Computed values

Calculations on hexagonal ScInTe2 [P63/mmc] with r²SCAN yield a cell volume per atom of 30.9 Å³/atom.
Calculations on rhombohedral RbCrS2 [R3m] (under biaxial strain of +2% in the (10-10) plane) with HSE06 yield a cell volume per atom of 22.3 Å³/atom.
Calculations on Sc2Se3 [Immm] (+0.5% uniaxial strain along [010]) with PBEsol yield a cell volume per atom of 23.5 Å³/atom.
Measurements on NbPt3 (P21/m) find a volume of 15.35 Å³/atom (diffraction). Calculations on NbPt3 [P63/mmc] with PET-OMat-S (machine-learned potential) yield a cell volume per atom of 16.0 Å³/atom.
With HSE06, we obtain for orthorhombic V5Mo [Cmmm] a cell volume per atom of 13.4 Å³/atom.
Calculations on tetragonal MgGa3 [P4/mmm] with LDA yield a cell volume per atom of 17.2 Å³/atom.
Calculations on SrMgZn2Ga [Imm2] with PBEsol yield a cell volume per atom of 21.3 Å³/atom.
With HSE06, we obtain for rhombohedral La2Ru3Pt [R-3m] a cell volume per atom of 18.9 Å³/atom.
With PBEsol, we obtain for Hf4MoPd [P4/mmm] a cell volume per atom of 18.7 Å³/atom.
Calculations on Hf2ZrTiS4Se4 [C2/m] with PET-OMat-S+D3(BJ) (machine-learned potential) yield a cell volume per atom of 22.2 Å³/atom.
Experiment gives unstrained MnP4 (P-1) a volume of 14.61 Å³/atom (diffraction). Calculations on 2-manganese tetraphosphide (under biaxial strain of -1% in the (010) plane) with HSE06 yield a cell volume per atom of 14.0 Å³/atom.
Calculations on rhombohedral B4P2AsSb [R3m] (under 6 GPa pressure) with PBEsol yield a cell volume per atom of 13.1 Å³/atom.